Simulation summary

formula, symmetry, case, theory, remark, result, measured
CaF2, Fm-3m, -1.5% uniaxial strain along [110], GGA-PBEsol, without LO-TO splitting, ω_max(Γ) 325 cm^-1, "unstrained CaF2 (fluorite, Fm-3m): highest zone-centre phonon = 323 cm⁻¹ (single crystal, 300 K, Raman spectroscopy)"
Mo₄AuC₂As, P6̄m2, -, PET-OMat-S (machine-learned potential), -, incompressibility 192 GPa, -